First-principles data

HSE06@PBE run on bismuthinite (Bi2S3) (Pnma), free-standing 2D crystal, 1 layer thick finished: ionization potential = 6.32 eV
DFT (PBE) run on (0001) trigonal W2Ti surface (P-3m1), d_slab = 16.5 Å finished: work function = 4.04 eV
LDA (VWN) run on A15 SnNb3 finished: density of states within about 0.4 eV of the Fermi level = 1.200 states/eV per atom
DFT (PBE) run on (010) monoclinic LuLaNa2S4 surface (C2/m), d_slab = 6.1 Å finished: calculated band gap = 1.87 eV
revPBE+D3(BJ) run on rhombohedral ordered In0.5Ga0.5S (R3m), free-standing 2D crystal, 1 layer thick (remark: doubtful) finished: electron affinity = 4.29 eV
HSEsol run on SnMgO3, film with its surfaces parallel to the (0001) planes, thickness ~10 Å, Zn replacing the outermost Mg atoms finished: calculated smallest direct gap = 4.078 eV
DFT (PBEsol) run on (11-20) trigonal ordered Ge0.25Si0.75 surface (P3m1), H-capped slab of thickness 7.7 Å finished: distance between the film's outermost nuclei other than H = 5.835 Å, shortest distance between two atoms other than H = 2.346 Å
DFT (PBE) run on Ta3Cu (Pm-3m), (111) surface, 4.6 Å film finished: work function = 4.50 eV
HSE06 hybrid DFT run on gray As (R-3m), free-standing 2D crystal, 2-layer-thick film finished: calculated smallest direct gap = 1.049 eV [measured: bulk As (black arsenic, Cmce): band gap = 0.3 eV (direct, bulk)]
SevenNet-l3i5 (machine-learned potential) run on rhombohedral CuCo6 (R-3m) finished: elastic constant C44 = 65.35 GPa, Poisson's ratio (Hill average) = 0.299, longitudinal speed of sound in a polycrystal = 5.313 km/s, transverse speed of sound in a polycrystal = 2.843 km/s, elastic Debye temperature = 424.3 K
DFT (PBEsol) run on Hf6Ta2TeSSe14, neutral Hf vacancy (site 4 of 4) in a sheet, 24-atom cell finished: work function = 5.82 eV
DFT (PBEsol) run on AlGa3As4 (Cm), (010) surface, 7.9 Å film (remark: doubtful: it includes the strain energy of another functional's geometry) finished: surface energy = 0.66 J/m²
DFT (PBEsol) run on (100) orthorhombic WTi surface (Cmmm), d_slab = 9.4 Å finished: work function = 3.88 eV
optB88-vdW run on (11-20) rhombohedral BiNaS2 surface (R-3m), d_slab = 6.1 Å finished: ionization potential = 4.55 eV
DFT (PBEsol) run on cubic SnMg4SiO8 (F-43m) finished: volume = 10.5 Å³ per atom
PET-OMat-S+D3(BJ) (machine-learned potential) run on wurtzite InSb (P63mc) finished: volume = 35.1 Å³ per atom [measured: InSb (F-43m): volume = 33.98 Å³/atom (diffraction)]
MS2 run on (110) chalcopyrite InAgSe2 surface (I-42d), d_slab = 13.1 Å finished: ionization potential = 5.71 eV
DFT (PBEsol) run on Mg2TaMoO6 (R3), neutral Mg-on-Ta antisite, 40-atom cell (remark: not the ground state) finished: mean outward shift of the defect site's first shell of neighbours = 0.112 Å, largest shift of a host atom = 0.159 Å
DFT (PBEsol) run on trigonal Al6CuPt2 (P-3m1), neutral platinum-on-aluminum antisite defect (PtAl) (next to 6 Al, 3 Cu and 1 Pt), 36-atom supercell, referenced to the pure elements (remark: doubtful) finished: defect formation energy = 0.02 eV
DFT (PBE) run on tetragonal Ni2FeMn (I-4m2) finished: net moment = 1.84 μB per atom
rev-vdW-DF2 run on Sc2Ge2S5 (P-3m1), sheet, 1 layer finished: energy of formation = -1.25 eV per atom
HSE06 hybrid DFT run on In8Te4Se3S, free-standing 2D crystal (remark: doubtful) finished: ionization potential = 5.67 eV
r2SCAN meta-GGA run on cubic Bi4Pt3La3 (I-43d), neutral vacant lanthanum site (VLa), calculated in a cell of 40 atoms finished: density of states within about 0.4 eV of the Fermi level = 0.758 states/eV per atom
DFT (PBEsol) run on TaRu (R-3m), Nb substituting for Ta, 1 in 16 finished: lattice constant a = 2.913 Å, lattice constant c = 12.84 Å, mean distance from the doped site to its 12 nearest neighbours = 2.821 Å, change in volume per atom = -0.067 %